{"compound": "In2Hf2O7", "space_group": "C2/m", "method": "DFT-PBEsol", "D_calc [g/cm³]": 7.055, "mean nearest-neighbour (NN) spacing [Å]": 1.985, "lattice parameter along the a axis [Å]": 6.753, "b-axis lattice constant [Å]": 9.033, "c lattice constant [Å]": 5.469, "β (conventional cell) [deg]": 99.66}
{"compound": "PtIrGeSi", "space_group": "No. 11", "method": "RPBE", "average DOS within approximately ±0.2 eV of the Fermi level [states/eV per atom]": 0.152}
{"compound": "Tl2Cs3Cl5", "space_group": "No. 123", "method": "DFT-PBE", "D_calc [g/cm³]": 4.812, "mean nearest-neighbour (NN) spacing [Å]": 3.510, "lattice parameter along the a axis [Å]": 4.079, "c lattice constant [Å]": 20.42, "average distance from the Tl site to its 8 nearest neighbors [Å]": 3.460}
{"compound": "Sn5Si6", "space_group": "No. 15", "system": "pressurized to 6 GPa", "method": "DFT-PBEsol", "lattice parameter along the a axis [Å]": 8.842, "b-axis lattice constant [Å]": 8.493, "c lattice constant [Å]": 11.69, "D_calc [g/cm³]": 5.829, "mean nearest-neighbour (NN) spacing [Å]": 2.539}
{"compound": "VWO5", "space_group": "I4mm", "system": "on the lattice of GeWO5", "method": "DFT-PBEsol", "average DOS within approximately ±0.2 eV of the Fermi level [states/eV per atom]": 0.303}
{"compound": "In2Cu3Ag3", "space_group": "No. 25", "system": "uniaxial [100] strain of +1%", "method": "PET-OMat-S (machine-learned potential)", "remark": "doubtful: it relaxed to a cell whose proportions differ from the given one's by over 8%", "ΔE vs. the undeformed cell [meV per atom]": 0.289, "tension-positive uniaxial stress [GPa]": 0.468}
{"compound": "FeV", "space_group": "No. 221", "method": "WC", "magnetic moment [μB per atom]": 0.35, "measured": "saturation moment per atom = 0.41 μB (saturation magnetisation)"}
{"compound": "GeSiO4", "space_group": "No. 65", "method": "GW (G₀W₀@LDA)", "calculated energy band gap [eV]": 5.48}
{"compound": "Fe4AsP", "space_group": "No. 99", "system": "(001) biaxial strain, ε = +2.4%", "method": "SevenNet-0 (machine-learned potential)", "atomic volume [Å3/atom]": 12.4}
{"compound": "Cd2Mn2O7", "space_group": "Fd-3m", "method": "DFT-r2SCAN", "magnetic moment [μB per atom]": 0.36}
{"compound": "HfSi3O8", "space_group": "C2/m", "method": "MACE-MPA-0 (machine-learned potential)", "atomic volume [Å3/atom]": 9.0}
{"compound": "NiCo7Fe8", "space_group": "No. 123", "method": "DFT-PBEsol", "remark": "doubtful: it includes the strain energy of another functional's geometry", "ΔHf [eV/atom]": -0.01}
{"compound": "NbPb2ScO6", "space_group": "No. 38", "system": "(100) biaxial strain, ε = -1.5%", "method": "DFT-PBEsol", "remark": "doubtful", "electron effective mass [mₑ]": 1.00}
{"compound": "PbSi3C2Ge2", "space_group": "P3m1", "system": "at 2 GPa", "method": "GFN1-xTB (tight binding)", "remark": "doubtful: the k-mesh, or the interpolation on it, may be too coarse", "average DOS within approximately ±0.2 eV of the Fermi level [states/eV per atom]": 0.205}
{"compound": "Rb4PCl", "space_group": "No. 187", "system": "same cell size and shape as Cs4PCl", "method": "DFT-PBE", "remark": "doubtful", "average DOS within approximately ±0.2 eV of the Fermi level [states/eV per atom]": 0.132}
{"compound": "TiHfSe3Te", "system": "two-dimensional (2D) nanosheet", "method": "DFT-PBE", "remark": "doubtful", "work function Φ [eV]": 4.93}
{"compound": "In2Ti4NO", "space_group": "No. 164", "method": "MACE-MPA-0 (machine-learned potential)", "bulk modulus B [GPa]": 137}
{"compound": "CuGaS2", "space_group": "P3m1", "method": "SevenNet-l3i5 (machine-learned potential)", "bulk modulus B [GPa]": 69, "measured": "CuGaS2 (I-42d): bulk modulus = 97 GPa"}
{"compound": "Hf2Ti3N5", "space_group": "R-3m", "system": "+2% biaxial strain in the (0001) plane, other dimensions held", "method": "DFT-PBE", "mean nearest-neighbour (NN) spacing [Å]": 2.208, "minimum first-shell coordination distance d_min of N [Å]": 2.160, "longest N bond length in the first coordination shell [Å]": 2.245}
{"compound": "TiTaSiGe", "space_group": "No. 25", "method": "DFT-r2SCAN", "ΔHf [eV/atom]": -0.33}
{"compound": "NbTi7C4", "space_group": "No. 160", "system": "(10-10) biaxial strain, ε = -1.2%", "method": "WC", "average DOS within approximately ±0.4 eV of the Fermi level [states/eV per atom]": 0.566}
{"compound": "Al2In5PAs6", "space_group": "No. 44", "method": "PET-OMat-S+D3(BJ) (machine-learned potential)", "lowest q = 0 optical phonon frequency ν_opt (minus sign if imaginary) [cm-1]": 36.63}
{"compound": "InScN2", "space_group": "No. 166", "system": "uniaxial [0001] strain of -2.25%", "method": "DFT-PBEsol", "remark": "without LO-TO splitting", "highest-frequency Γ mode without LO–TO splitting [cm-1]": 589}
{"compound": "Al2O3", "space_group": "No. 160", "system": "(0001) biaxial strain, ε = -3%", "method": "DFT-PBE", "electron effective mass [mₑ]": 0.38}
{"compound": "SnRbBr3", "space_group": "No. 221", "system": "(111) biaxial strain, ε = -0.5%", "method": "GW (G₀W₀@PBE)", "calculated lowest direct bandgap [eV]": 1.219}
{"compound": "Sn2GeSi3N8", "space_group": "C2", "system": "-0.8% biaxial strain in the (001) plane", "method": "PET-OMat-S (machine-learned potential)", "atomic volume [Å3/atom]": 11.7}
{"compound": "GaP", "space_group": "No. 166", "method": "PET-MAD-S 1.6 (machine-learned potential)", "S-wave velocity of the polycrystalline material [km s⁻¹]": 3.507, "elastic-constant Debye temperature TD [K]": 424.2, "measured": "GaP (F-43m): transverse speed of sound = 3.75 km/s; GaP (zincblende, F-43m): Debye temperature = 468 K"}
{"compound": "In3PAs2", "space_group": "P3m1", "method": "PET-MAD-S 1.6+D3(BJ) (machine-learned potential)", "ΔHf [eV/atom]": -0.36}
{"compound": "delta-WN", "space_group": "No. 187", "system": "+2% biaxial (0001) strain at constant perpendicular cell length", "method": "SCAN", "calculated energy band gap [eV]": 0.00}
{"compound": "Ni3RuGeSi3", "space_group": "No. 146", "method": "DFT (LDA)", "atomic volume [Å3/atom]": 11.7}
{"compound": "Ti2ScYO7", "space_group": "No. 5", "system": "uniaxial [100] strain of -1%", "method": "DFT-PBEsol", "remark": "doubtful", "electron effective mass [mₑ]": 3.66}
{"compound": "TaNbCo4", "space_group": "P-3m1", "system": "-2% biaxial strain in the (0001) plane", "method": "DFT-PBE", "atomic volume [Å3/atom]": 12.4}